Simulation summary

crystal	symmetry	case	functional	V/N [Å^3/atom]	measured
Sr2AuSb	Fm-3m	-	PBEsol+D3	29.0	-
Al3N2P	P3m1	-	PBEsol+D3(BJ)	13.0	-
BeCdSi2As4	I-4	-	DFT (LDA)	20.6	-
Ca2FeCo3Si2P2	C2	-	DFT-HSE06	14.1	-
wurtzite AlAs	-	+2.4% [0001] uniaxial strain	AM05	23.4	unstrained AlAs (F-43m): volume 22.67 Å³/atom (diffraction)
ScIrCoIn	F-43m	-	GAM	16.3	-
SnWS3Se	P3m1	-	rVV10	21.9	-
Ir-Rh compound Ir3Rh	P4/mmm	-	r2SCAN+SOC	14.1	-
Sc2O2S	P-3m1	-	LAK	13.9	Sc2O2S (P63/mmc): volume 13.43 Å³/atom (diffraction)
Ca2InSbO6	C2/m	-	SevenNet-0+D3(BJ) (machine-learned potential)	12.8	-
SrCu3Ag2	Imm2	-	DFT-PBEsol	17.5	-
thallium copper oxide TlCu3O2	P-3m1	-	DFT-HSE06	17.9	-
cesium strontium aluminum iodide CsSrAlI6	P312	-	rSCAN	51.5	-
Hf-Zr-Cu compound HfZrCu	P4/mmm	-	DFT-HSE06	19.3	-
LaSeCl	Pnma	-	DFT-r2SCAN	25.5	-
AgSc2AsSe2	I-4m2	-	DFT-r2SCAN	27.8	-
tin bismuth sulfide Sn2Bi2S5	Cm	-	AM05	26.2	-
BiSb3Te6	Pm	-	DFT (LDA)	31.4	-
strontium gallium aluminum sulfide SrGaAlS4	P4/nbm	-	DFT-HSE06	23.9	-
ordered In0.5Al0.5P0.25As0.75	Cm	-	vdW-DF-cx	24.9	-
tin lead silicide Sn2Pb3Si3	Cmm2	+0.5% (001) biaxial strain	DFT-PBEsol	30.7	-
LiHSe	Cc	-	DFT-r2SCAN	18.2	-
B1 SrO	-	+1.2% (110) biaxial strain	DFT-PBEsol	17.2	unstrained SrO (Fm-3m): volume 17.18 Å³/atom (diffraction)
GeTe2	P-3m1	-	DFT-PBEsol	26.7	-